Calculated properties

CsMoO8P2 (space group #14) | r²SCAN+U | magnetic moment per atom 0.00 Bohr magnetons per atom
CuPbTl2F6 (space group #2) | r²SCAN | magnetic moment per atom 0.00 Bohr magnetons per atom
Al5Ti (space group #182) | r²SCAN | magnetic moment per atom 0.23 Bohr magnetons per atom
Co3Zr2Ge2 (space group #160) | r²SCAN | magnetic moment per atom 0.00 Bohr magnetons per atom
GaCoLa (space group #14) | r²SCAN | magnetic moment per atom 0.00 Bohr magnetons per atom
SnCrF5 (space group #71) | r²SCAN+U | magnetic moment per atom 0.00 Bohr magnetons per atom
alpha-MnMoO4 (space group C2/m) | r²SCAN+U | magnetic moment per atom 0.00 Bohr magnetons per atom
GdV2Al20 (space group Fd-3m) | r²SCAN | magnetic moment per atom 0.00 Bohr magnetons per atom
GaIrFeMn (space group #216) | r²SCAN | magnetic moment per atom 0.00 Bohr magnetons per atom
Ca11Sr (space group #191) | r²SCAN | magnetic moment per atom 0.05 Bohr magnetons per atom
C10H12MnN2O8S2 (space group #14) | r²SCAN+rVV10 | magnetic moment per atom 0.14 Bohr magnetons per atom
Y5Cu2Ag (space group I4/mcm) | r²SCAN | magnetic moment per atom 0.10 Bohr magnetons per atom
CoF2 (space group Pbcn) | r²SCAN+U | magnetic moment per atom 0.00 Bohr magnetons per atom
YLa2 (space group #62) | r²SCAN | magnetic moment per atom 0.00 Bohr magnetons per atom
Ni2EuB2C (space group #139) | r²SCAN | magnetic moment per atom 0.00 Bohr magnetons per atom
CuBa2PoO6 (space group #225) | r²SCAN | magnetic moment per atom 0.11 Bohr magnetons per atom
FeGeSi30 (space group #1) | r²SCAN | magnetic moment per atom 0.00 Bohr magnetons per atom
Cr3NiNa3S8 (space group #166) | r²SCAN | magnetic moment per atom 0.00 Bohr magnetons per atom
Rb3PuP2O8 (space group #12) | r²SCAN | magnetic moment per atom 0.36 Bohr magnetons per atom
U2PaLiS4 (space group #10) | r²SCAN | magnetic moment per atom 0.00 Bohr magnetons per atom
V2AlTe4 (space group #227) | r²SCAN+rVV10 | magnetic moment per atom 0.71 Bohr magnetons per atom
Fe2SnI8 (space group C2/m) | r²SCAN+U+rVV10 | magnetic moment per atom 0.00 Bohr magnetons per atom
Au4TiMg (space group #123) | r²SCAN | magnetic moment per atom 0.00 Bohr magnetons per atom
Ba4AgAu (space group P4/mmm) | r²SCAN | magnetic moment per atom 0.04 Bohr magnetons per atom
Ru2FeTa3 (space group #123) | r²SCAN | magnetic moment per atom 0.00 Bohr magnetons per atom
CrNb2O6 (space group P42/mnm) | r²SCAN+U | magnetic moment per atom 0.00 Bohr magnetons per atom
Zr4C2Bi (space group #166) | r²SCAN | magnetic moment per atom 0.07 Bohr magnetons per atom
Ti2Mn4Al3 (space group P-3m1) | r²SCAN | magnetic moment per atom 0.00 Bohr magnetons per atom
PdCr2Se4 (space group Fd-3m) | r²SCAN | magnetic moment per atom 0.72 Bohr magnetons per atom
Na2AgP2O7 (space group C2/c) | r²SCAN | magnetic moment per atom 0.00 Bohr magnetons per atom
Mn3AlC (space group Pm-3m) | r²SCAN | magnetic moment per atom 0.00 Bohr magnetons per atom [expt.: net moment = 0.72 μB/atom (extrapolated to 0 K, from the saturation magnetisation, on an induction-melted alloy)]
Au5Pd6V (space group #65) | r²SCAN | magnetic moment per atom 0.00 Bohr magnetons per atom